DFT results

HISS gives the (001) surface plane of K₂TeBr₄I₂ (space group C2/m) (t_film = 19.3 Å) a calculated smallest valence-to-conduction band gap at the same k-point of 2.852 eV.

DFT-HSE06 predicts that the (100) surface of In3Al2P4As (space group C2) (9.1 Å film) has a calculated smallest valence-to-conduction band gap at the same k-point of 1.420 eV.

DFT-PBEsol predicts that Fr₂PoCl₄Br₂ (space group I4/mmm) has a calculated smallest valence-to-conduction band gap at the same k-point of 3.138 eV.

DFT-HSE06 gives the (010) surface plane of BeZn₂S₃ (space group Imm2) (t_film = 11.0 Å) a calculated smallest valence-to-conduction band gap at the same k-point of 4.026 eV.

When Ta2O5 (Amm2) is measured, the band gap is 4.0 eV (powder, diffuse reflectance). DFT-r2SCAN predicts that B-Ta₂O₅ has a calculated smallest valence-to-conduction band gap at the same k-point of 3.792 eV.

DFT-HSE06 gives the (010) surface plane of laurionite-type SrHOI (t_film = 4.2 Å) a calculated smallest valence-to-conduction band gap at the same k-point of 5.077 eV.

PBEsol+D3 gives the (100) surface plane of Cd₂HgS₃ (space group Cmc2₁) (t_film = 18.6 Å) a calculated smallest valence-to-conduction band gap at the same k-point of 1.113 eV.

DFT-HSE06 predicts that the (112̄0) surface plane of Ga₃AlN₂P₂ (space group R3m) (t_film = 7.0 Å) has a calculated smallest valence-to-conduction band gap at the same k-point of 1.828 eV.

DFT-HSE06 gives CsRbH2Cl4 (space group I422) a calculated smallest valence-to-conduction band gap at the same k-point of 6.581 eV.

r2SCAN+D3(BJ) predicts that the (110) surface of Fr2TlAlF6 (space group Fm-3m) (12.9 Å film) has a calculated smallest valence-to-conduction band gap at the same k-point of 5.289 eV.

DFT-HSE06 gives the (001) surface of UPb2TeO8 (space group P21/c) (11.9 Å film) a calculated smallest valence-to-conduction band gap at the same k-point of 3.638 eV.

HISS+SOC gives PtSSe (space group Cm) a calculated smallest valence-to-conduction band gap at the same k-point of 0.915 eV.

DFT-HSE06 predicts that the (112̄0) surface plane of SrSbAsO₆ (space group P312) (t_film = 5.1 Å) has a calculated smallest valence-to-conduction band gap at the same k-point of 4.562 eV.

DFT-PBEsol gives the (101) surface plane of Na₄SnSe₄ (space group P4̄2₁c) (t_film = 10.8 Å) a calculated smallest valence-to-conduction band gap at the same k-point of 1.728 eV.

vdW-DF3-opt2 gives the (112̄0) surface plane of Cd₅S₂Se₃ (space group R3m) (t_film = 4.2 Å) a calculated smallest valence-to-conduction band gap at the same k-point of 1.818 eV.

DFT-HSE06 gives the (112̄0) surface plane of ZnAlAsSe (space group R3m) (t_film = 8.0 Å) a calculated smallest valence-to-conduction band gap at the same k-point of 2.834 eV.

HISS predicts that the (100) surface plane of Sn₂Ge₃C (space group Imm2) (t_film = 3.9 Å) has a calculated smallest valence-to-conduction band gap at the same k-point of 1.320 eV.

DFT-HSE06 predicts that the (100) surface plane of La₅P₄As (space group Immm) (t_film = 8.5 Å) has a calculated smallest valence-to-conduction band gap at the same k-point of 0.663 eV.

HSE12s+SOC gives Li2CaGe (space group Fm-3m) a calculated smallest valence-to-conduction band gap at the same k-point of 0.354 eV.

DFT-HSE06 gives the (110) surface of TlCu3Se2 (space group C2/m) (11.1 Å film) a calculated smallest valence-to-conduction band gap at the same k-point of 1.744 eV.

WC predicts that the (010) surface plane of Cu₂TeSe₃ (space group Cc) (t_film = 11.4 Å) has a calculated smallest valence-to-conduction band gap at the same k-point of 0.432 eV.

DFT (LDA) predicts that Sr₂HfTe₄ (space group Pbam) has a calculated smallest valence-to-conduction band gap at the same k-point of 0.310 eV.

DFT-HSE06 gives the (100) surface plane of Bi₂O₂Se (space group C2/c) (t_film = 12.4 Å) a calculated smallest valence-to-conduction band gap at the same k-point of 2.311 eV.

DFT-HSE06 gives the (010) surface plane of PbCdSnTe₃ (space group Imm2) (t_film = 9.4 Å) a calculated smallest valence-to-conduction band gap at the same k-point of 0.520 eV.